First-principles data

Crystal	Space group	System	experimental value	Functional	Remark	Result
GaN	-	-1.5% biaxial strain in the (0001) plane	unstrained GaN (wurtzite, P63mc): band gap = 3.4 eV (optical)	GLLB-SC	-	calculated bandgap 3.3 eV
WS2	-	atomically thin sheet, +3% uniaxial strain along a shortest lattice vector	-	GFN1-xTB (tight binding)	-	elastic strain energy 8.569 meV/atom; 2D uniaxial stress σ (positive in tension) 2.963 N/m
zinc blende SiGe	No. 216	-	Si0.5Ge0.5 (alloy, amorphous): optical gap = 1.45 eV (film, hydrogenated a-Si,Ge:H, about 50 at.% Ge, glow discharge, Tauc plot)	r2SCAN	-	calculated bandgap 0.8 eV
TaAs	I41md	-	-	PBEsol	-	volume 17 A^3/atom
Rb2Mg5Sn3	No. 139	-	-	PET-OMAD-S (machine-learned potential)	-	elastic tensor component C44 12.56 GPa
TaSe2	-	atomically thin sheet, +1% biaxial strain in its plane	-	PBEsol	without LO-TO splitting	highest Γ-point phonon frequency 255 1/cm
LiInO2	No. 166	-	-	mBJ	-	m_e* 0.45 m_e
L10-ordered FePd	-	at 10 GPa	FePd (L1_0, P4/mmm) at ambient pressure: a = 2.73, c = 3.73 Å (small primitive tetragonal cell)	PBEsol	-	a-axis lattice constant 2.630 Å; lattice parameter c 3.652 Å; density 10.67 g/cm³; mean nearest-neighbor separation 2.606 Å
GaAlNAs	No. 156	-1% biaxial strain in the (0001) plane	-	SevenNet-0 (machine-learned potential)	without LO-TO splitting	highest Γ-point phonon frequency 599 1/cm
Ga6AsSb5	No. 8	+1% biaxial strain in the (001) plane, other dimensions held	-	PET-MAD-S 1.6 (machine-learned potential)	-	elastic strain energy 2.105 meV/atom; average of the two in-plane principal stresses (tension taken as positive) 1.191 GPa
Cd3S2Se	No. 8	-	-	r2SCAN	-	⟨d⟩ from the Cd site to its 4 NNs 2.586 Å
MnAl2O4F	No. 145	-	-	PBE+U	-	volume 14 A^3/atom